Calculated properties

| Crystal | Space group | Method | Result | lab value |
|---|---|---|---|---|
| RbBaSb | No. 194 | r²SCAN+rVV10 | convex hull distance ΔE_hull 0.0 meV/atom; cohesive energy Ec 2.97 eV/atom; density ρ 4.82 g/cm³; ΔEf with SOC -1.019 eV/atom | - |
| Ba2Pd6GeBi | No. 12 | r2SCAN | average net Bader charge per Ba atom 1.35 e; average net Bader charge per Pd atom -0.47 e; average net Bader charge per Ge atom 0.23 e; average net Bader charge per Bi atom -0.12 e | - |
| BaNiPdSb2 | No. 119 | r2SCAN | average net Bader charge per Ba atom 1.29 e; average net Bader charge per Ni atom -0.17 e; average net Bader charge per Pd atom -0.59 e; average net Bader charge per Sb atom -0.27 e | - |
| YMnGaO5 | No. 55 | r²SCAN+U | net magnetization 0.4 μ_B/atom | - |
| Sr6Au3N | No. 14 | r2SCAN | D(EF) 0.43 per eV per atom | - |
| HfZr6Nb | No. 38 | r2SCAN | 400–700 nm absorption cross section per volume of a sphere in water in the small-particle limit 13 μm²/μm³; 700–1350 nm absorption cross section per volume of a sphere in water in the small-particle limit 3.5 μm²/μm³ | - |
| B3N3Cl6 | R3 | r²SCAN+rVV10 | main component Vzz of the EFG tensor at B 2.14 ×10²¹ V/m²; EFG asymmetry parameter η at the B site 0.48; magnitude of the B quadrupole coupling constant 2.10 MHz; highest zero-field quadrupole resonance frequency of the B nuclei 1.09 MHz; main component Vzz of the EFG tensor at N 10.6 ×10²¹ V/m²; EFG asymmetry parameter η at the N site 0.51 | - |
| PtInF6 | No. 12 | r²SCAN+rVV10 | site-resolved magnetic moment (Pt) 0.56 μ_B | - |
| DyMoC2 | No. 62 | r2SCAN | shear modulus of elasticity 114 GPa; elastic modulus 289 GPa; Poisson's ratio 0.27; density ρ 9.05 g/cm³; B 209 GPa; universal elastic anisotropy index 0.14 | - |
| T′-phase Eu2CuO4 | - | r2SCAN | shortest Cu–O bond length 1.94 Å; shortest Eu–O bond length 2.29 Å | - |
| Na2LiInBr4 | No. 63 | r²SCAN+rVV10 shifted to the HSE06 gap | direct-transition absorption onset at α = 1 × 10⁴ cm⁻¹ 4.26 eV; computed absorption edge offset above Eg 0.04 eV; direct-transition absorption onset at α = 10 × 10⁴ cm⁻¹ 4.44 eV; absorption coefficient at 589 nm from direct transitions 0.00 per μm; ideal solar cell efficiency η (thickness L = 0.5 μm, direct absorption) 0.0 % | - |
| Fe4CoSiB2 | No. 140 | r2SCAN | net magnetization 1.3 μ_B/atom | Fe4CoSiB2 (alloy, tetragonal Cr5B3 type, I4/mcm): saturation moment per atom = 0.905 μB (5 K, SQUID magnetometry) |
| CaMg2Ge2 | No. 129 | r2SCAN | hyperbolic window width 1.17 eV; average interband dielectric loss factor ε″ over the 800–2500 nm band 7.3 | - |
| La5Pd2Al3 | Cmcm | r2SCAN | average Bader volume per La atom 27.5 Å^3; average Bader volume per Pd atom 28.1 Å^3; average Bader volume per Al atom 26.1 Å^3 | - |
| Zr4SnC2P | No. 187 | r2SCAN | bare Drude plasma energy 3.05 eV; lowest bare plasma energy over all polarisations 1.53 eV; lowest-energy plasmon 18.54 eV; solar absorptance αs (opaque) 47 %; visible light transmission (VLT) through a 10 nm film 26 %; hyperbolic window width 0.00 eV | - |
| Sc3Fe4Si4 | No. 71 | r2SCAN | shortest Fe–Si bond length 2.39 Å; shortest Sc–Si bond length 2.75 Å | - |
| KPaCl6 | No. 12 | HSE06 | computed minimum vertical gap between the valence and conduction bands 4.13 eV; computed band gap including spin-orbit coupling 3.92 eV; computed lowest direct energy gap with spin–orbit effects 3.92 eV | - |
| Nb10Ga6N | No. 162 | r2SCAN | plasma frequency 2.87 eV; √⟨v_F²⟩ 3.78 ×10⁵ m/s; product of resistivity and mean free path 24.5 ×10⁻¹⁶ Ω m²; smallest intraband plasma frequency 1.92 eV; largest principal plasma frequency 4.17 eV; product of resistivity and electron mean free path along the most favourable axis 12.4 ×10⁻¹⁶ Ω m² | - |
| CaHgO2 | No. 166 | r2SCAN | main component Vzz of the EFG tensor at Ca 2.38 ×10²¹ V/m²; EFG asymmetry parameter η at the Ca site 0.00; magnitude of the Ca quadrupole coupling constant 2.35 MHz; highest zero-field quadrupole resonance frequency of the Ca nuclei 0.504 MHz; main component Vzz of the EFG tensor at O 13.4 ×10²¹ V/m²; EFG asymmetry parameter η at the O site 0.00 | - |
| Cu9O2(PO4)4(OH)2 | No. 2 | r2SCAN | elastic constant C24 -7.6 GPa; elastic constant C25 -7.6 GPa; elastic constant C26 -14.7 GPa; elastic constant C34 -22.2 GPa; elastic constant C35 2.2 GPa; elastic constant C36 0.5 GPa | - |
| Ti4SnSb2 | No. 122 | r2SCAN | elastic constant C11 172 GPa; elastic constant C12 18.8 GPa; elastic constant C13 25.1 GPa; elastic constant C33 181 GPa; elastic constant C44 55.3 GPa; elastic constant C66 51.9 GPa | - |
| RbTl2CrCl6 | P21/c | r²SCAN+U+rVV10 | chromium 3d band centre (filled states only, valence band top at zero) -2.32 eV; number of electrons in occupied 3p states per Cl atom 5.5; chlorine 3p band centre (filled states only, valence band top at zero) -1.98 eV | - |
| CaAg4Si2 | No. 65 | r2SCAN | cell volume per atom 19 A^3/atom | - |
| Ba3Al2N4 | No. 52 | r2SCAN | number of electrons in occupied 5p states per Ba atom 5.9; barium 5p band centre (filled states only, valence band top at zero) -12.50 eV; number of electrons in occupied 3p states per Al atom 1.0; aluminum 3p band centre (filled states only, valence band top at zero) -2.69 eV; number of electrons in occupied 2p states per N atom 4.6; nitrogen 2p band centre (filled states only, valence band top at zero) -1.71 eV | - |
| C2H6NO4RbS2 | P21/c | r²SCAN+rVV10 | hole effective mass along the a axis 9.0 mₑ | - |
| Nb2Co2Zn | No. 127 | r2SCAN | maximum ρλ over the transport axes 24.3 ×10⁻¹⁶ Ω m² | - |
| Ag2MnFe2(PO4)3 | No. 15 | r²SCAN+U shifted to the HSE06 gap | computed absorption edge offset above Eg 0.00 eV; direct-transition absorption onset at α = 10 × 10⁴ cm⁻¹ 1.12 eV; absorption coefficient at 589 nm from direct transitions 0.40 per μm; ideal solar cell efficiency η (thickness L = 0.5 μm, direct absorption) 18.1 % | - |
| ZrTiNi2 | No. 11 | r2SCAN | magnitude of the Ti quadrupole coupling constant 8.56 MHz; highest zero-field quadrupole resonance frequency of the Ti nuclei 1.81 MHz | - |
| LaRu2Zn2C | No. 123 | r2SCAN | average interband dielectric loss factor ε″ over the 800–2500 nm band 30 | - |
| Y6Pd13Al4 | No. 229 | r2SCAN | 400–700 nm absorption cross section per volume of a sphere in water in the small-particle limit 19 μm²/μm³; 700–1350 nm absorption cross section per volume of a sphere in water in the small-particle limit 5.7 μm²/μm³ | - |
| CaAgAl4 | No. 12 | r2SCAN | colour parameter L* 86; CIELAB a* (+ red, − green) 0.00; CIELAB b* (+ yellow, − blue) 0.00; CIELAB chroma C* 0.00 | - |
| K2LiHgCl5 | No. 36 | r²SCAN+rVV10 | computed minimum vertical gap between the valence and conduction bands 3.03 eV; computed band gap including spin-orbit coupling 2.92 eV | - |